Simulation summary

AgCuInGaTe4 (space group I-4) was studied in HSE06, where its atomic volume equals 31 Å³/atom.

Within r²SCAN, the (001) surface of SrPd2Ga2 (space group P4/nmm) is found to have a γ_surf of 1.0 J/m2.

Within r2SCAN+U, MgFeCr4O8 (space group F-43m) (remark: the magnetic order is undecided) is found to have a net magnetic moment μ of 0.1 μB/atom.

Al2GeS (space group I-42d) was studied in HSE06, on the structure from r2SCANh, of the electrons alone, at long wavelengths, where its n (HSE06) equals 2.944 and its HSE06 birefringence equals 0.080.

Within HSE06, on the structure from r2SCANh, of the electrons alone, at long wavelengths, Li2TeO4 (lithium tellurate) (space group P4122) is found to have a n (HSE06) of 1.741 and a HSE06 birefringence of 0.028.

Ag2HgSiSe4 (space group I-42m) was studied in an optimally tuned hybrid (PBE-based), where its short-range HFX fraction α_SR (tuned) equals 30.8 % and its second central moment of the Wannier function used in the tuning procedure equals 2.37 Å².

ZnInON (space group Pca21) was studied in BSE on r2SCAN, where its linear dichroism at the N 1s absorption edge equals 0.88 Mb and its energy of the first N K-edge peak below the conduction band minimum (BSE) equals -2.9 eV.

Within r²SCAN, LiSc4Al3 (space group Im-3m) is found to have a formation energy per atom of -0.4 eV atom⁻¹.

NbCo2B (space group Pnma) was studied in r²SCAN, where its formation energy per atom equals -0.3 eV atom⁻¹.

Within Boltzmann equation in r2SCAN+rVV10, with Pb's mass set to 118.7, CdZnPb2As4 (space group I-4) (temperature: 300, mass of: Pb, mass: 118.7) (remark: without scattering by electrons; metallic, and in good metals electrons carry most of the heat; the lattice part leaves out scattering by electrons, so may be too high) is found to have a r2SCAN lattice thermal conductivity κ_lat in the b direction at 300 K from the Boltzmann transport equation with one element's mass altered of 7.84 W m⁻¹ K⁻¹ and a κ_ph ∥ c (300 K, phonon BTE, DFT-r2SCAN, modified mass for one element) of 7.51 W m⁻¹ K⁻¹.

Within r²SCAN, Hg2BeTe3 (space group Imm2) is found to have an incompressibility of 45 GPa.

TiRh2 (space group Pnma) was studied in r²SCAN, where its atomic volume equals 14 Å³/atom.

BaSi6N8 (space group Imm2) was studied in Boltzmann equation in r2SCAN, where its wave-like tunneling fraction of the lattice thermal conductivity at 300 K from the Boltzmann transport equation with r2SCAN equals 1.38 %, its r2SCAN average phonon linewidth-to-frequency ratio at 300 K equals 0.5 % and its direction-averaged lattice contribution to the thermal conductivity at 300 K from Boltzmann transport theory at the r2SCAN level equals 22.22 W m⁻¹ K⁻¹.

A (1 0 -2) slab of TiTe3 (titanium tritelluride) (space group P21/m) was studied in r2SCAN+rVV10, where its workfunction equals 4.6 eV.

Within r²SCAN, AlB2-type yttrium diboride (space group P6/mmm) is found to have an incompressibility of 167 GPa.

LiSc3Ru2 (space group P4/mmm) was studied in anisotropic Eliashberg theory in r2SCAN, where its anisotropic Eliashberg T_c (r2SCAN, with any spin-orbit correction) equals 0.0 K.

Within r²SCAN, FeCo4Ni8 (space group I4/m) is found to have a crystallographic density D_x of 9.10 g/cm3, a signed distance to the hull of all other phases (positive above) of 23 meV atom⁻¹, an atomization energy per atom of 4.71 eV atom⁻¹ and a DOS at the Fermi level of 0.67 per eV per atom.

Bi3ScS6 (space group R-3) was studied in HSE06, where its computed smallest valence-to-conduction band separation at the same k-point equals 2.64 eV, its crystallographic density D_x equals 5.42 g/cm3 and its signed distance to the hull of all other phases (positive above) equals 44 meV atom⁻¹.

Sb2AsS2 (space group C2/m) was studied in a photodiode's simulation (drift-diffusion, with HSE06's gap and AMSET on r2SCAN's bands), where its bandwidth (BW) as a photodiode equals 4.28 GHz, its efficiency-bandwidth product equals 4.28 GHz, its saturation photocurrent per unit area equals 1218.3 A/cm² and its quantum efficiency at a wavelength of 670 nm equals 100 %.

Ag2CrO2 (space group P-3m1) (temperature: 300, mass of: Ag, mass: 27.0) was studied in Boltzmann equation in r2SCAN+U, with Ag's mass set to 27 (remark: without scattering by electrons or spins; metallic, and in good metals electrons carry most of the heat; the lattice part leaves out scattering by electrons, so may be too high), where its κ_l,avg (300 K, BTE, r2SCAN+U, mass of one element modified) equals 13.85 W m⁻¹ K⁻¹, its lattice thermal conductivity along the most conductive direction at 300 K from the Boltzmann transport equation (r2SCAN+U, atomic mass of one element changed) equals 18.16 W m⁻¹ K⁻¹, its lattice thermal conductivity along the least conductive direction at 300 K (BTE, r2SCAN+U, atomic mass of one element modified) equals 5.22 W m⁻¹ K⁻¹, its lattice thermal conductivity anisotropy ratio κ_max/κ_min at 300 K (BTE, r2SCAN+U, one element's mass changed) equals 3.48, its r2SCAN+U BTE mean phonon thermal conductivity κ_ph at 300 K with no isotope disorder and the mass of one element substituted equals 13.95 W m⁻¹ K⁻¹ and its κ_L along a at 300 K (r2SCAN+U BTE, one element's mass changed) equals 18.16 W m⁻¹ K⁻¹.

Within Boltzmann equation in r2SCAN, magnesium metagermanate ilmenite (temperature: 300) is found to have an average κ_L (r2SCAN, 300 K) of 16.96 W m⁻¹ K⁻¹, a lowest principal lattice thermal conductivity at 300 K from the phonon Boltzmann equation with r2SCAN force constants of 14.66 W m⁻¹ K⁻¹, a r2SCAN Boltzmann-transport lattice thermal conductivity anisotropy (highest/lowest direction) at 300 K of 1.24, a mean phonon Γ/ω at 300 K (r2SCAN BTE) of 1.16 % and a wave-like tunneling fraction of the lattice thermal conductivity at 300 K from the Boltzmann transport equation with r2SCAN of 2.15 %.

Cu2SiSe3 (space group Cc) was studied in phonons at Γ and the response to a field (r2SCAN+rVV10), where its ε_s (AMSET input) equals 12.1 and its effective POP energy equals 34 meV.

Within r2SCAN+rVV10, a (2 1 0) slab of wurtzite-derived magnesium germanium nitride is found to have a γ_surf of 2.2 J/m2.

Lu2Se (space group P63/mmc) was studied in r²SCAN, where its atomic volume equals 26 Å³/atom.

BaCa2P2 (space group P-3m1) was studied in r2SCAN+rVV10, where its net magnetic moment μ equals 0.0 μB/atom.

Within Boltzmann equation in r2SCAN, Sn2MoO6 (space group P21/c) (temperature: 300) (remark: without scattering by spins) is found to have a direction-averaged lattice contribution to the thermal conductivity at 300 K from Boltzmann transport theory at the r2SCAN level of 22.31 W m⁻¹ K⁻¹, a minimum over directions of the r2SCAN lattice thermal conductivity (LTC) at 300 K of 20.29 W m⁻¹ K⁻¹ and a maximum-to-minimum directional phonon thermal conductivity ratio at 300 K from the r²SCAN functional of 1.24.

Cu2InSn2 (space group P4/nmm) was studied in r²SCAN, where its formation energy per atom equals 0.2 eV atom⁻¹.

Within Boltzmann equation in r2SCAN, with Mg's mass set to 200.6, MgBe2Te3 (space group Cc) (temperature: 300, mass of: Mg, mass: 200.6) is found to have a relative coherence contribution to the lattice thermal conductivity at 300 K (BTE, r2SCAN, one element's mass changed) of 1.36 %, a 4-phonon to total scattering rate ratio τ_4ph⁻¹/τ_tot⁻¹ for heat-carrying modes with one element's mass rescaled (phonon BTE, r2SCAN, 300 K) of 6.2 %, a phonon MFP at 50% κ_L accumulation at 300 K from the r2SCAN BTE with the atomic mass of one element modified of 248.9 nm, a lattice thermal conductivity along the a axis at 300 K from the Boltzmann transport equation in r2SCAN with the atomic mass of one element changed of 6.29 W m⁻¹ K⁻¹, a r2SCAN lattice thermal conductivity κ_lat in the b direction at 300 K from the Boltzmann transport equation with one element's mass altered of 5.97 W m⁻¹ K⁻¹ and a κ_ph ∥ c (300 K, phonon BTE, DFT-r2SCAN, modified mass for one element) of 6.47 W m⁻¹ K⁻¹.

Within r²SCAN, a (1 2 0) slab of Mg3TcN4 (space group Pmn21) is found to have a γ_surf of 1.3 J/m2.

RbCuPdSe5 (space group P21/m) was studied in an optimally tuned hybrid with spin-orbit coupling, where its computed band gap E_g equals 2.0 eV.

Within r²SCAN, a (1 2 -1) slab of ZrVO4 (space group C2/c) is found to have a γ_surf of 1.1 J/m2.

boron subarsenide (B6As) was studied in HSE06, where its computed smallest valence-to-conduction band separation at the same k-point equals 3.58 eV and its computed band gap including spin-orbit coupling equals 3.40 eV. Experimentally, it has a band gap of 3.2 eV. Experimentally, B6As (R-3m) has a smallest direct gap of 3.46 eV (film, room-temperature spectroscopic ellipsometry).